When bcc indium (001) (7.4 Å thick) is calculated with r²SCAN, the surface energy σ is 0.36 J/m^2. As measured, In (I4/mmm) has a mean surface energy of 0.6 J/m².
When titanium nitride (001) (6.4 Å thick) is calculated with RPBE, the DOS near EF (about ±0.2 eV) is 0.396 states/eV per atom.
We ran TPSS on Ti3VO8 [Cm] and found that its maximum spin magnetic moment on a single atom is 0.912 μB.
When a neutral vacant boron site in AlBN2 [P-4m2, no. 115] (supercell size: 64 atoms) is calculated with TPSS, the theoretical largest gap near EF is 2.692 eV and the theoretical energy of the lowest unoccupied state relative to the highest occupied state is 0.324 eV.
When a 2D form of CuSnO2 [P4mm, no. 99] (layer count 2) is calculated with rVV10 (remark: doubtful), the workfunction is 5.00 eV.
When Co2SrAs2 (101) [I4/mmm, no. 139] (7.5 Å thick) is calculated with PBE, the surface energy σ is 0.85 J/m^2.
We ran PBEsol on AlTa (010) [Cmmm, no. 65] (6.3 Å thick) and found that its workfunction is 4.15 eV.
We ran RPBE on a sheet of Sc3Sb5Te12 (remark: doubtful: it includes the strain energy of another functional's geometry) and found that its E_form is -0.54 eV per atom.
When rutile-type silica is calculated with PBEsol, the volume per atom is 7.9 A^3/atom. Measurements on it find a volume of 7.77 Å³/atom (diffraction).
We ran AM05 on ordered W0.5Mo0.5Si2 [Cmmm, no. 65] (remark: doubtful: it includes the strain energy of another functional's geometry) and found that its E_form is -0.57 eV per atom.
We ran r²SCAN on phosphorus substituting for oxygen (site 1 of 2) in ordered Ge0.5Si0.5O2 [C2221, no. 20] (1 out of 16) and found that its net spin magnetisation per cell is 1 μB and its maximum spin magnetic moment on a single atom is 0.365 μB.
When ordered Mo0.75W0.25O3 [P1, no. 1] is calculated with PET-OMat-S (machine-learned potential), the volume per atom is 14.0 A^3/atom.
When bismuth substituting for hafnium (site 2 of 3) in TaHfCN [P1, no. 1] (1 out of 6) is calculated with PBEsol, the DOS near EF (about ±0.4 eV) is 0.286 states/eV per atom.
We ran PBEsol on hexagonal diamond silicon (0001) (9.5-Å-thick slab passivated with hydrogen) and found that its conduction band minimum below the vacuum level is 3.82 eV.
When a neutral aluminum-on-copper antisite defect in Al4CuMn [I422, no. 97] (supercell size: 24 atoms) is calculated with PBE, the DOS near EF (about ±0.4 eV) is 0.422 states/eV per atom, the spin polarisation of the electronic states near the Fermi level is 32.20 %, the net spin magnetisation per cell is 6.006 μB and the maximum spin magnetic moment on a single atom is 1.631 μB.
We ran PBE on Ti3WN4 [P-3m1, no. 164] and found that its DOS near EF (about ±0.4 eV) is 0.434 states/eV per atom.
When ordered NbAs0.5P0.5 (100) [Pmm2, no. 25] (11.8 Å thick) is calculated with PBEsol, the workfunction is 4.64 eV.
We ran PBEsol on a neutral vacant magnesium site in ordered Mg0.5Zn0.5O [P-4m2, no. 115] (supercell size: 32 atoms) and found that its net spin magnetisation per cell is 2 μB and its maximum spin magnetic moment on a single atom is 0.268 μB.
We ran r2SCAN+rVV10 on a 2D form of Sn2GeZnO4 [Pm, no. 6] (layer count 2) and found that its electron effective mass m* is 0.89 m_0.
When a neutral vacant hafnium site (site 2 of 3) in Al2WHf3C2 [P3m1, no. 156] (32 atoms per supercell, pure elements as reference) is calculated with MACE-MPA-0 (machine-learned potential), the E_f is 4.48 eV.
When NbTa3TiC5 (010) [Imm2, no. 44] (8.9 Å thick) is calculated with PBE, the theoretical bandgap energy is 0.00 eV.
When ordered NiGe0.5Si0.5 (110) [Pmm2, no. 25] (4.5 Å thick) is calculated with PBEsol, the avg. NN distance rNN is 2.333 Å, the slab thickness d between the centres of the outermost atoms is 2.647 Å and the minimum distance between any two atoms is 2.300 Å.
We ran HSE06+D3(BJ)-ATM on Ca4PBiO [I4mm, no. 107] and found that its theoretical largest gap near EF is 1.754 eV and its theoretical energy of the lowest unoccupied state relative to the highest occupied state is 1.754 eV.
When a neutral Hf vacancy in a sheet of HfZrN2Cl2 (24-atom cell, from the pure elements) is calculated with PBEsol, the E_f is 12.41 eV.
We ran PBEsol+D3(BJ) on ordered ZnTe0.25Se0.75 [P-43m, no. 215] and found that its electron effective mass m* is 0.08 m_0.
We ran MACE-MPA-0+D3(BJ) (machine-learned potential) on titanium substituting for tin in SnZrBa2O6 [Fm-3m, no. 225] (1 out of 4) and found that its ΔE_sub is -3.87 eV.
We ran PBEsol on NiCoB [Fmmm, no. 69] (remark: without LO-TO splitting) and found that its ω_max(Γ) is 529 cm-1.
We ran PBEsol on the (0001) surface of beta-Si3N4 [P63/m] (4.4 Å film) and found that its surface energy σ is 3.01 J/m^2. As measured, Si3N4 (phase not stated) has a mean surface energy of 1.8 J/m² (clean powder).
We ran MACE-MPA-0 (machine-learned potential) on lutetium monosulfide (10-10) [P63/mmc, no. 194] (15.7 Å thick) and found that its surface energy σ is 0.83 J/m^2.
When neutral interstitial lithium in lithium tin trichloride [R3c, no. 161] (supercell size: 30 atoms) is calculated with PBEsol (remark: doubtful: the run may have ended in a false, metastable or unconverged electronic or spin state), the net spin magnetisation per cell is 0.000 μB and the maximum spin magnetic moment on a single atom is 0.000 μB.
We ran PBE on mercury substituting for silver in rock-salt silver chloride (25% Hg-doped) and found that its lattice parameter along the a axis is 5.723 Å, its average of the 6 shortest interatomic distances from the doping site is 2.861 Å and its lattice volume change on a per-atom basis is 6.407 %.
We ran PW91 on ZrCo2Si2 (100) [I4/mmm, no. 139] (7.4 Å thick) (remark: doubtful: it includes the strain energy of another functional's geometry) and found that its surface energy σ is 2.54 J/m^2.